r2SCAN run on C54 TiGe2 finished: volume per atom = 16 Å³/atom; vs measured: volume 15.97 Å³/atom (diffraction)
PET-OMat-S (machine-learned potential) run on YSn2Pb (P4/mmm) finished: isotropic shear modulus μ (Hill approximation) = 16.62 GPa, aggregate Young's modulus Y (VRH) = 45.09 GPa, stiffness matrix element C11 = 67.32 GPa, stiffness matrix element C12 = 45.89 GPa, stiffness matrix element C13 = 41.73 GPa, stiffness matrix element C33 = 78.25 GPa
PBEsol run on ordered Ta0.5Nb0.5N (P-6), -1.6% biaxial strain in the (0001) plane finished: out-of-plane strain ε⊥ for the (0001) orientation = 0.905 %
PBEsol run on Sn3HfO8 (Cmmm) finished: mh* (harmonic average over directions) = 1.555 m₀
PBE+D3(BJ) run on ordered Hf0.5Zr0.5Cl4 (P2), at 2 GPa finished: volume per atom = 24 Å³/atom
HSE06 run on AlScO3 (R3c) finished: calculated minimum vertical band gap = 6.870 eV
PBE+D3(BJ) run on 2H-SnS2, +4.5% shear strain between [11-20] and [1-100] (remark: without LO-TO splitting) finished: highest phonon wavenumber at q = 0 (without LO–TO splitting) = 336 1/cm; vs measured: unstrained SnS2 (P-3m1): highest zone-centre phonon 339 cm⁻¹ (single crystal, room-temperature far-infrared reflectivity)
PBEsol run on Bi2OTeCl2 (P-4m2) finished: mass per unit volume = 7.132 g/cm³, ⟨dNN⟩ = 2.930 Å, lattice constant a = 4.383 Å, c-axis length = 7.666 Å, average distance from the Te site to its 4 nearest neighbors = 2.789 Å
PBE run on AgCu11Al4 (P-4m2), +1.5% biaxial strain in the (001) plane finished: lattice constant a = 3.745 Å, c-axis length = 14.91 Å, mass per unit volume = 7.263 g/cm³, ⟨dNN⟩ = 2.612 Å, min. Cu–1NN distance = 2.604 Å, longest center-to-vertex distance in the Cu coordination polyhedron = 2.745 Å
LDA run on Mg3PAs (Pmm2) finished: ΔEf = -0.6 eV per atom
LDA+SOC run on ordered W0.75Mo0.25STe (P3m1), -2% biaxial strain in the (0001) plane finished: calculated Eg = 0.0 eV
LDA run on NiPdSi2 (P2_1), -2.25% uniaxial strain along [001] finished: volume per atom = 12 Å³/atom
PBEsol run on MnCdTe2 (Cm), -0.75% uniaxial strain along [010] finished: largest on-site spin moment = 4.005 μ_B, strain energy per atom = 0.233 meV atom⁻¹, uniaxial stress (tension positive) = -0.289 GPa
PBEsol run on Ta3ZrN4 (R-3m), at 2 GPa finished: density of states N(E) averaged over approximately EF ± 0.2 eV = 0.410 states/eV per atom
optB86b-vdW run on MnCl2 (C2/m) finished: largest on-site spin moment = 4.424 μ_B
PBE+U run on Al3MnSr2O8 (P2_1) finished: ΔEf = -3.1 eV per atom
r2SCAN run on Al3In2BN6 (P3m1) finished: mh* (harmonic average over directions) = 0.651 m₀
HSE06 run on ZrS2, atomically thin sheet finished: IP = 7.0 eV
SevenNet-0 (machine-learned potential) run on Re7Ta3 (P3m1) finished: volume per atom = 16 Å³/atom
HSE06 run on FeSi-type RuSi (P213) finished: calculated Eg = 0.8 eV; vs measured: band gap 0.31 eV (activated resistivity)
PBE run on ordered Ga0.5Al0.5As0.5Sb0.5 (P3m1), +1% uniaxial strain along [1-100] finished: strain energy per atom = 0.559 meV atom⁻¹, uniaxial stress (tension positive) = 0.765 GPa
RPBE run on AuCdPb8 (C222), on the lattice of AuCdIn8 (remark: doubtful) finished: density of states N(E) averaged over approximately EF ± 0.2 eV = 0.385 states/eV per atom
SCAN run on MoSnSe2Te2 (P-6m2) finished: density of states N(E) averaged over approximately EF ± 0.2 eV = 0.288 states/eV per atom
r2SCAN run on Al3Pd2La (P6/mmm) finished: density of states N(E) averaged over approximately EF ± 0.2 eV = 0.436 states/eV per atom, isotropic shear modulus μ (Hill approximation) = 57.97 GPa, aggregate Young's modulus Y (VRH) = 148.6 GPa, stiffness matrix element C11 = 181.3 GPa, stiffness matrix element C12 = 67.09 GPa, stiffness matrix element C13 = 79.36 GPa